Simulation summary

face-centered cubic Co, under uniaxial strain of +1% in the [111] direction
functional: WC
magnetic moment per atom: 1.67 Bohr magnetons per atom
experiment: unstrained Co (close-packed cubic, Fm-3m): saturation moment per atom 1.7 μB

Co2Ag2AlAs [P3m1]
functional: LDA
remark: doubtful: it includes the strain energy of another functional's geometry
enthalpy of formation: 0.09 eV atom⁻¹

alpha-AlPO4, (0001) in-plane biaxial strain of -0.8%
functional: GGA-PBEsol
strain energy E_s: 0.603 meV atom⁻¹
mean in-plane stress σ_∥ (positive = tensile): -0.513 GPa

NaLaTi2O6 [P4/mmm]
functional: GGA-PBEsol
computed bandgap: 1.93 eV

Pb2Si2CGe3 [Cmm2]
functional: LDA
density of electronic states g(E) within roughly 0.4 eV on either side of the Fermi level: 0.103 states/eV per atom

CdTe [P63/mmc]
functional: r²SCAN
atomic volume: 28.5 A^3/atom
experiment: CdTe (F-43m): volume 34.01 Å³/atom (diffraction)

wurtzite InN [P63mc]
functional: LDA
remark: doubtful: it includes the strain energy of another functional's geometry
enthalpy of formation: -0.20 eV atom⁻¹
experiment: formation enthalpy -0.0997 eV/atom (wurtzite, 298 K)

MgY2Te4 [P-6m2]
functional: RPBE
computed bandgap: 1.18 eV

Ba3CdTa2O9 [P-3m1], (0001) in-plane biaxial strain of -0.75%
functional: GGA-PBE
unit cell dimension a: 5.906 angstrom
lattice constant c: 7.403 angstrom
ρ_calc: 7.652 g cm⁻³
mean NN distance: 2.193 angstrom
d_min(Ba–first shell): 2.929 angstrom
longest Ba–X distance (X = first-shell neighbor): 3.066 angstrom
experiment: unstrained Ba3CdTa2O9 (P-3m1): a = 5.871, c = 7.242 Å (powder XRD)

TiPbCSn [P3m1]
functional: rev-vdW-DF2
ρ_calc: 7.668 g cm⁻³
mean NN distance: 2.413 angstrom
unit cell dimension a: 3.433 angstrom
lattice constant c: 16.38 angstrom
mean distance between the Ti site and its first-shell neighbors: 2.953 angstrom

GaAlNP [P3m1], at 1.5 GPa
functional: PET-OMat-S (machine-learned potential)
atomic volume: 15.7 A^3/atom

BiVAl2O6 [R3]
functional: GGA-PBE
computed bandgap: 0.00 eV

Pb2ZrTiO6 [P4mm], (001) in-plane biaxial strain of -1.5%
functional: GGA-PBE
strain energy E_s: 1.962 meV atom⁻¹
mean in-plane stress σ_∥ (positive = tensile): -1.346 GPa

InGa5Al2As8 [Cm]
functional: PBE+D3(BJ)
remark: doubtful: it includes the strain energy of another functional's geometry
enthalpy of formation: -0.29 eV atom⁻¹

MnTe [Cmcm], (001) in-plane biaxial strain of +4.5%
functional: HSE
magnetic moment per atom: 0.00 Bohr magnetons per atom

Ga5As4Sb [I-4m2]
functional: PET-OMAD-S (machine-learned potential)
remark: without LO-TO splitting
top zone-centre optical mode: 260 cm-1

CdTiPAs [R3m], (0001) in-plane biaxial strain of +2%, no out-of-plane cell relaxation
functional: GGA-PBEsol
mean NN distance: 2.414 angstrom
d_min(As–first shell): 2.545 angstrom
longest As–X distance (X = first-shell neighbor): 2.762 angstrom

TiO2 [P3221], (0001) in-plane biaxial strain of +0.8%
functional: PW91
strain energy E_s: 0.526 meV atom⁻¹
mean in-plane stress σ_∥ (positive = tensile): 0.528 GPa

Cr3GaB4 [Pmmm], (001) in-plane biaxial strain of +3.6%
functional: LDA
density of electronic states g(E) within roughly 0.2 eV on either side of the Fermi level: 0.605 states/eV per atom

ZrTiMo4N6 [P-3m1]
functional: PET-OMAD-S (machine-learned potential)
enthalpy of formation: -0.93 eV atom⁻¹

HfTi3Si2Ge2 [Pm]
functional: GGA-PBE
remark: without LO-TO splitting
top zone-centre optical mode: 382 cm-1

CdI2-type HfS2, (0001) in-plane biaxial strain of -3.6%, no out-of-plane cell relaxation
functional: LDA
strain energy E_s: 33.51 meV atom⁻¹
mean in-plane stress σ_∥ (positive = tensile): -7.549 GPa

Fe3Co [Cmmm], uniaxial [010] strain of +3%, laterally clamped
functional: GGA-PBE
magnetic moment per atom: 2.35 Bohr magnetons per atom
experiment: unstrained Fe0.75Co0.25 (alloy, Im-3m): saturation moment per atom 2.45 μB (magnetization)

TiMoCo2Al4 [Pmm2]
functional: GGA-PBE
unit cell dimension a: 3.721 angstrom
cell length b: 3.870 angstrom
lattice constant c: 7.899 angstrom
ρ_calc: 5.395 g cm⁻³
mean NN distance: 2.627 angstrom

SrAgNiAs2 [I-4m2], (001) in-plane biaxial strain of +2%, no out-of-plane cell relaxation
functional: GGA-PBEsol
lowest zone-center optical phonon frequency (negative if imaginary): 22.69 cm-1

B11 TiCu
functional: LDA
density of electronic states g(E) within roughly 0.2 eV on either side of the Fermi level: 0.579 states/eV per atom
average Fermi velocity: 4.126 10⁵ m/s

rock-salt LaTe [Fm-3m]
functional: GGA-PBEsol
ρ_calc: 6.788 g cm⁻³
mean NN distance: 3.194 angstrom
unit cell dimension a: 6.389 angstrom
⟨d⟩ from the Te site to its 6 NNs: 3.194 angstrom
experiment: density 6.68 g/cm³ (cubic, theoretical density), a = 6.429 Å (diffraction)

TiSiO4 [C2221]
functional: SevenNet-0 (machine-learned potential)
bulk elastic modulus: 15 GPa

WV3Si2Ge2 [Pm]
functional: vdW-DF-cx
remark: doubtful: it includes the strain energy of another functional's geometry
enthalpy of formation: -0.17 eV atom⁻¹

Zn3WN4 [P21]
functional: MACE-MPA-0 (machine-learned potential)
bulk elastic modulus: 96 GPa

W6C5 [C2/m]
functional: PET-OMAD-S (machine-learned potential)
remark: without LO-TO splitting
top zone-centre optical mode: 760 cm-1

2H-WSSe [P63mc]
functional: LDA
atomic volume: 18.2 A^3/atom